First-principles data

PdGe (F-43m) | GGA-PBEsol | volume: 21 Å³/atom; vs observed: PdGe (Pnma): volume = 15.75 Å³/atom (diffraction)
Hf2LaKO6 (Amm2), at p = 7.5 GPa | GGA-PBEsol | volume: 13 Å³/atom
HgCdBeSe3 (P3m1) | PET-OMat-S (machine-learned potential) | volume: 26 Å³/atom
RuPuB4 (Cmmm), [010] axis strained uniaxially by +2% | PET-OMat-S (machine-learned potential) (remark: not the ground state) | volume: 10 Å³/atom